{"formula": "rock-salt SrTe", "sg": "Fm-3m", "case": "-3.6% biaxial strain in the (111) plane", "observed": "unstrained SrTe (Fm-3m): smallest direct gap = 3.6 eV (optical spectroscopy)", "xc": "PBE0", "computed direct gap Eg,dir [eV]": 3.632}
{"formula": "Cu2FeGeS4", "sg": "I-42m, #121", "xc": "DFT-PBEsol", "magnetic moment [μ_B/atom]": 0.48}
{"formula": "ReMoO6", "sg": "P4/mmm, #123", "xc": "DFT (LDA)", "E_f [eV per atom]": -2.18}
{"formula": "LiNbSe3", "sg": "C2/m, #12", "xc": "SevenNet-l3i5 (machine-learned potential)", "remark": "doubtful: it relaxed to a cell whose proportions differ from the given one's by over 8%; without LO-TO splitting", "ω_max(Γ) [cm-1]": 277}
{"formula": "ZrCrN2", "sg": "P4/mmm, #123", "xc": "DFT-PBEsol", "magnetic moment [μ_B/atom]": 0.72}
{"formula": "In2GaTl2Sb5", "sg": "Imm2, #44", "xc": "DFT-PBE", "cell volume per atom [Å³ per atom]": 36.1}
{"formula": "Hf2Ta2NbC5", "sg": "R-3m, #166", "case": "under biaxial strain of +1% in the (0001) plane", "xc": "DFT-PBEsol", "density of electronic states g(E) within roughly 0.2 eV on either side of the Fermi level [states/eV per atom]": 0.263, "strain-induced change in total energy [meV per atom]": 4.091, "⟨σ∥⟩ (tension positive) [GPa]": 5.897}
{"formula": "LaMnFeGe2", "sg": "I-4m2, #119", "case": "+4.5% strain along [110], no Poisson relaxation", "xc": "DFT-PBEsol", "magnetic moment [μ_B/atom]": 0.94}
{"formula": "W2GeSiTe8", "sg": "Pmmm, #47", "xc": "DFT-r2SCAN", "E_f [eV per atom]": 0.30}
{"formula": "Sn4O7Te", "sg": "Pmm2, #25", "xc": "DFT-r2SCAN", "remark": "doubtful: it includes the strain energy of another functional's geometry", "E_f [eV per atom]": -1.39}
{"formula": "V4FeS8", "sg": "F-43m, #216", "xc": "SevenNet-0 (machine-learned potential)", "bulk elastic modulus [GPa]": 74}
{"formula": "t-selenium", "case": "1 GPa", "observed": "Se (P3121) at ambient pressure: volume = 27.26 Å³/atom (diffraction)", "xc": "MACE-MPA-0 (machine-learned potential)", "cell volume per atom [Å³ per atom]": 30.1}